formula; space group; case; theory; remark; calculated direct band gap [eV]; observed
Al4GaYN6; Cm, no. 8; under biaxial strain of -0.5% in the (001) plane; PBE0@PBE; -; 4.864; -
Hf2SnSrO6; Pmm2, no. 25; -; WC; -; 2.998; -
In2CdSe4; P-42m, no. 111; +2.25% shear, axes [110] and [001]; HSE06@PBE; -; 1.653; unstrained In2CdSe4 (pseudocubic, P-42m): smallest direct gap 1.72 eV (300 K, optical)
Sn3CdO4; P4mm, no. 99; -; LDA (VWN); -; 1.228; -
SnGeSeTe; Pm; at 1.5 GPa; DFT (LDA); doubtful: the gap is so narrow that the bands may be crossed or inverted; 0.459; -
CdHg5Te6; C2; +2% biaxial strain in the (001) plane; HSE06@PBE; -; 1.221; -
rock-salt SrTe; -; [001] axis strained uniaxially by -1.2%; DFT (LDA); -; 2.138; unstrained SrTe (Fm-3m): smallest direct gap 3.6 eV (optical spectroscopy)
Sn3S2Se4; -; freestanding sheet, +0.8% equibiaxial in-plane strain; DFT-HSE06; -; 1.604; -
TiZrBa2O6; P4/mmm, no. 123; -; WC; -; 2.217; -
InAlAg2Te4; I-4, no. 82; under biaxial strain of +1.6% in the (001) plane, other dimensions fixed; AM05; -; 0.572; -
SnPbCl4; -; freestanding sheet, at the lattice parameters of PbSnBr4; HSE06@PBE; -; 3.761; -
zinc-blende ZnO; -; under biaxial strain of -4.5% in the (110) plane, other dimensions fixed; WC; -; 0.693; unstrained ZnO (zinc blende, F-43m): band gap 3.27 eV
wurtzite AlP; -; at 0.5 GPa; GW (G0W0 from LDA); -; 3.257; AlP (cubic, F-43m) at ambient pressure: smallest direct gap 3.6 eV (4.2 K, at Γ point)
SnZnO2; P4mm, no. 99; -; HSE06@PBE; -; 2.489; -
ScInN2; P-4m2, no. 115; under biaxial strain of -0.5% in the (001) plane; revPBE; -; 2.057; -
GeSi2N4; P2_1/m, no. 11; [010] axis strained uniaxially by +2%; GFN1-xTB (tight binding); -; 3.860; -